DFT results

With DFT (r2SCAN), we obtain for niobium molybdenum nitride (NbMoN) (No. 129) (remark: metallic, and in good metals electrons carry most of the heat) an electronic thermal conductivity from the Wiedemann–Franz law at 300 K of 52 W m-1 K-1, a ratio of bulk modulus to shear modulus of 1.77, a longitudinal sound velocity of 7.68 km s⁻¹, a transverse wave speed c_T of 4.36 km s⁻¹, an average acoustic velocity of 4.85 km s⁻¹, a T_D of 624 K and a minimum lattice thermal conductivity κ_min of 1.7 W m-1 K-1.

With DFT (r2SCAN), we obtain for Ti4ZnN2 (Cmcm) (remark: metallic, and in good metals electrons carry most of the heat) an electronic thermal conductivity from the Wiedemann–Franz law at 300 K of 25 W m-1 K-1, a ratio of bulk modulus to shear modulus of 1.56, a longitudinal sound velocity of 8.06 km s⁻¹, a transverse wave speed c_T of 4.74 km s⁻¹, an average acoustic velocity of 5.25 km s⁻¹, a T_D of 678 K and a minimum lattice thermal conductivity κ_min of 1.8 W m-1 K-1.

With DFT (r2SCAN), we obtain for LaCu2Ge2 (I4/mmm) (remark: metallic, and in good metals electrons carry most of the heat) an electronic thermal conductivity from the Wiedemann–Franz law at 300 K of 49 W m-1 K-1, a ratio of bulk modulus to shear modulus of 1.80, a longitudinal sound velocity of 4.85 km s⁻¹, a transverse wave speed c_T of 2.74 km s⁻¹, an average acoustic velocity of 3.04 km s⁻¹, a T_D of 345 K and a minimum lattice thermal conductivity κ_min of 0.83 W m-1 K-1. When it is measured, the Debye temperature is 350 K (single crystal, calorimetric, low-temperature linear fit of C/T vs T^2).

With DFT (r2SCAN), we obtain for YSc2In3 (P4/mmm) (remark: metallic, and in good metals electrons carry most of the heat) a Wiedemann–Franz estimate of the electron thermal conductivity in PBEsol at 300 K of 18 W m-1 K-1, a ratio of bulk modulus to shear modulus of 3.10, a longitudinal sound velocity of 3.98 km s⁻¹, a transverse wave speed c_T of 1.89 km s⁻¹, an average acoustic velocity of 2.13 km s⁻¹, a T_D of 221 K and a minimum lattice thermal conductivity κ_min of 0.52 W m-1 K-1.

Calculations on intermetallic Pd7Al (No. 225) with DFT (r2SCAN) (remark: metallic, and in good metals electrons carry most of the heat) yield an electronic thermal conductivity from the Wiedemann–Franz law at 300 K of 42 W m-1 K-1, a ratio of bulk modulus to shear modulus of 3.69, a longitudinal sound velocity of 4.82 km s⁻¹, a transverse wave speed c_T of 2.15 km s⁻¹, an average acoustic velocity of 2.43 km s⁻¹, a T_D of 295 K and a minimum lattice thermal conductivity κ_min of 0.85 W m-1 K-1.

Calculations on La2MgZn3Al4 (P-4m2) with DFT (r2SCAN) (remark: metallic, and in good metals electrons carry most of the heat) yield an electronic thermal conductivity from the Wiedemann–Franz law at 300 K of 35 W m-1 K-1, a ratio of bulk modulus to shear modulus of 1.49, a longitudinal sound velocity of 5.25 km s⁻¹, a transverse wave speed c_T of 3.13 km s⁻¹, an average acoustic velocity of 3.46 km s⁻¹, a T_D of 375 K and a minimum lattice thermal conductivity κ_min of 0.85 W m-1 K-1.

Calculations on strontium copper zinc germanide (SrCuZnGe2) (No. 119) with DFT (r2SCAN) (remark: metallic, and in good metals electrons carry most of the heat) yield an electronic thermal conductivity from the Wiedemann–Franz law at 300 K of 49 W m-1 K-1, a ratio of bulk modulus to shear modulus of 1.50, a longitudinal sound velocity of 4.68 km s⁻¹, a transverse wave speed c_T of 2.78 km s⁻¹, an average acoustic velocity of 3.08 km s⁻¹, a T_D of 342 K and a minimum lattice thermal conductivity κ_min of 0.80 W m-1 K-1.

Calculations on Cu2As (P4/nmm) with DFT (r2SCAN) (remark: metallic, and in good metals electrons carry most of the heat) yield an electronic thermal conductivity from the Wiedemann–Franz law at 300 K of 54 W m-1 K-1, a ratio of bulk modulus to shear modulus of 3.77, a longitudinal sound velocity of 4.51 km s⁻¹, a transverse wave speed c_T of 2.00 km s⁻¹, an average acoustic velocity of 2.25 km s⁻¹, a T_D of 278 K and a minimum lattice thermal conductivity κ_min of 0.81 W m-1 K-1.

Calculations on CaZn3Al4 (P4/mmm) with DFT (r2SCAN) (remark: metallic, and in good metals electrons carry most of the heat) yield an electronic thermal conductivity from the Wiedemann–Franz law at 300 K of 71 W m-1 K-1, a ratio of bulk modulus to shear modulus of 1.66, a longitudinal sound velocity of 5.77 km s⁻¹, a transverse wave speed c_T of 3.34 km s⁻¹, an average acoustic velocity of 3.70 km s⁻¹, a T_D of 418 K and a minimum lattice thermal conductivity κ_min of 0.99 W m-1 K-1.

Calculations on HfVAl6 (P4/mmm) with DFT (r2SCAN) (remark: metallic, and in good metals electrons carry most of the heat) yield an electronic thermal conductivity from the Wiedemann–Franz law at 300 K of 38 W m-1 K-1, a ratio of bulk modulus to shear modulus of 1.17, a longitudinal sound velocity of 7.10 km s⁻¹, a transverse wave speed c_T of 4.49 km s⁻¹, an average acoustic velocity of 4.94 km s⁻¹, a T_D of 587 K and a minimum lattice thermal conductivity κ_min of 1.4 W m-1 K-1.

Calculations on Sr2RuGa (R3m) with r2SCAN+rVV10 (remark: metallic, and in good metals electrons carry most of the heat) yield a charge-carrier thermal conductivity LσT at 300 K calculated with r²SCAN of 30 W m-1 K-1, a ratio of bulk modulus to shear modulus of 2.72, a longitudinal sound velocity of 3.18 km s⁻¹, a transverse wave speed c_T of 1.58 km s⁻¹, an average acoustic velocity of 1.77 km s⁻¹, a T_D of 166 K and a minimum lattice thermal conductivity κ_min of 0.35 W m-1 K-1.

Calculations on intermetallic ScRhPtAu (No. 47) with DFT (r2SCAN) (remark: metallic, and in good metals electrons carry most of the heat) yield an electronic thermal conductivity from the Wiedemann–Franz law at 300 K of 34 W m-1 K-1, a ratio of bulk modulus to shear modulus of 2.29, a longitudinal sound velocity of 4.61 km s⁻¹, a transverse wave speed c_T of 2.42 km s⁻¹, an average acoustic velocity of 2.71 km s⁻¹, a T_D of 320 K and a minimum lattice thermal conductivity κ_min of 0.83 W m-1 K-1.

With DFT (r2SCAN), we obtain for intermetallic ThNiIn (No. 189) (remark: metallic, and in good metals electrons carry most of the heat) an electronic thermal conductivity from the Wiedemann–Franz law at 300 K of 13 W m-1 K-1, a ratio of bulk modulus to shear modulus of 2.57, a longitudinal sound velocity of 3.86 km s⁻¹, a transverse wave speed c_T of 1.96 km s⁻¹, an average acoustic velocity of 2.19 km s⁻¹, a T_D of 235 K and a minimum lattice thermal conductivity κ_min of 0.56 W m-1 K-1.

Calculations on intermetallic LaPtGaAl2 (No. 107) with DFT (r2SCAN) (remark: metallic, and in good metals electrons carry most of the heat) yield an electronic thermal conductivity from the Wiedemann–Franz law at 300 K of 27 W m-1 K-1, a ratio of bulk modulus to shear modulus of 1.97, a longitudinal sound velocity of 4.69 km s⁻¹, a transverse wave speed c_T of 2.58 km s⁻¹, an average acoustic velocity of 2.88 km s⁻¹, a T_D of 315 K and a minimum lattice thermal conductivity κ_min of 0.74 W m-1 K-1.

With DFT (r2SCAN), we obtain for hafnium aluminum germanide (HfAl2Ge) (No. 139) (remark: metallic, and in good metals electrons carry most of the heat) an electronic thermal conductivity from the Wiedemann–Franz law at 300 K of 36 W m-1 K-1, a ratio of bulk modulus to shear modulus of 1.61, a longitudinal sound velocity of 5.36 km s⁻¹, a transverse wave speed c_T of 3.12 km s⁻¹, an average acoustic velocity of 3.46 km s⁻¹, a T_D of 402 K and a minimum lattice thermal conductivity κ_min of 0.98 W m-1 K-1.

Calculations on intermetallic MgNbGa2 (No. 123) with DFT (r2SCAN) (remark: metallic, and in good metals electrons carry most of the heat) yield an electronic thermal conductivity from the Wiedemann–Franz law at 300 K of 30 W m-1 K-1, a ratio of bulk modulus to shear modulus of 1.74, a longitudinal sound velocity of 5.46 km s⁻¹, a transverse wave speed c_T of 3.11 km s⁻¹, an average acoustic velocity of 3.46 km s⁻¹, a T_D of 405 K and a minimum lattice thermal conductivity κ_min of 1.0 W m-1 K-1.

With DFT (r2SCAN), we obtain for NiAs-type platinum monobismuthide (remark: metallic, and in good metals electrons carry most of the heat) an electronic thermal conductivity from the Wiedemann–Franz law at 300 K of 63 W m-1 K-1, a ratio of bulk modulus to shear modulus of 3.73, a longitudinal sound velocity of 3.33 km s⁻¹, a transverse wave speed c_T of 1.48 km s⁻¹, an average acoustic velocity of 1.67 km s⁻¹, a T_D of 175 K and a minimum lattice thermal conductivity κ_min of 0.43 W m-1 K-1. Experimentally, it has a Debye temperature of 158 K (from the low-temperature heat capacity, on a single crystal).

Calculations on Cu5Au (P-62m) with DFT (r2SCAN) (remark: metallic, and in good metals electrons carry most of the heat) yield an electronic thermal conductivity from the Wiedemann–Franz law at 300 K of 230 W m-1 K-1, a ratio of bulk modulus to shear modulus of 3.71, a longitudinal sound velocity of 4.37 km s⁻¹, a transverse wave speed c_T of 1.95 km s⁻¹, an average acoustic velocity of 2.20 km s⁻¹, a T_D of 281 K and a minimum lattice thermal conductivity κ_min of 0.85 W m-1 K-1.

Calculations on intermetallic TbOsGa3 (No. 221) with DFT (r2SCAN) (remark: metallic, and in good metals electrons carry most of the heat) yield an electronic thermal conductivity from the Wiedemann–Franz law at 300 K of 16 W m-1 K-1, a ratio of bulk modulus to shear modulus of 1.87, a longitudinal sound velocity of 4.62 km s⁻¹, a transverse wave speed c_T of 2.58 km s⁻¹, an average acoustic velocity of 2.87 km s⁻¹, a T_D of 330 K and a minimum lattice thermal conductivity κ_min of 0.81 W m-1 K-1.

With r2SCAN+rVV10, we obtain for La2AsTe (R-3m) (remark: metallic, and in good metals electrons carry most of the heat) a charge-carrier thermal conductivity LσT at 300 K calculated with r²SCAN of 25 W m-1 K-1, a ratio of bulk modulus to shear modulus of 1.80, a longitudinal sound velocity of 4.25 km s⁻¹, a transverse wave speed c_T of 2.40 km s⁻¹, an average acoustic velocity of 2.67 km s⁻¹, a T_D of 252 K and a minimum lattice thermal conductivity κ_min of 0.51 W m-1 K-1.

With DFT (r2SCAN), we obtain for A15 V3Sb (No. 223) (remark: metallic, and in good metals electrons carry most of the heat) an electronic thermal conductivity from the Wiedemann–Franz law at 300 K of 5.9 W m-1 K-1, a ratio of bulk modulus to shear modulus of 2.17, a longitudinal sound velocity of 6.26 km s⁻¹, a transverse wave speed c_T of 3.34 km s⁻¹, an average acoustic velocity of 3.73 km s⁻¹, a T_D of 453 K and a minimum lattice thermal conductivity κ_min of 1.2 W m-1 K-1.

With DFT (r2SCAN), we obtain for intermetallic PtHg2 (No. 123) (remark: metallic, and in good metals electrons carry most of the heat) an electronic thermal conductivity from the Wiedemann–Franz law at 300 K of 74 W m-1 K-1, a ratio of bulk modulus to shear modulus of 3.46, a longitudinal sound velocity of 3.06 km s⁻¹, a transverse wave speed c_T of 1.40 km s⁻¹, an average acoustic velocity of 1.58 km s⁻¹, a T_D of 167 K and a minimum lattice thermal conductivity κ_min of 0.41 W m-1 K-1. Measurements on it find a Debye temperature of 167 K (tetragonal, from recoil-free fraction, two-phase HgPt + Hg2Pt sample, 199Hg Mössbauer spectroscopy).

Calculations on iron cobalt germanide (Fe3Co4Ge2) (No. 164) with DFT (r2SCAN) (remark: metallic, and in good metals electrons carry most of the heat) yield a Wiedemann–Franz estimate of the electron thermal conductivity in PBEsol at 300 K of 81 W m-1 K-1, a ratio of bulk modulus to shear modulus of 1.92, a longitudinal sound velocity of 5.89 km s⁻¹, a transverse wave speed c_T of 3.27 km s⁻¹, an average acoustic velocity of 3.64 km s⁻¹, a T_D of 479 K and a minimum lattice thermal conductivity κ_min of 1.3 W m-1 K-1.

With DFT (r2SCAN), we obtain for lanthanum palladium platinum silicide (LaPdPt2Si2) (No. 164) (remark: metallic, and in good metals electrons carry most of the heat) an electronic thermal conductivity from the Wiedemann–Franz law at 300 K of 37 W m-1 K-1, a ratio of bulk modulus to shear modulus of 2.89, a longitudinal sound velocity of 4.52 km s⁻¹, a transverse wave speed c_T of 2.20 km s⁻¹, an average acoustic velocity of 2.47 km s⁻¹, a T_D of 280 K and a minimum lattice thermal conductivity κ_min of 0.72 W m-1 K-1.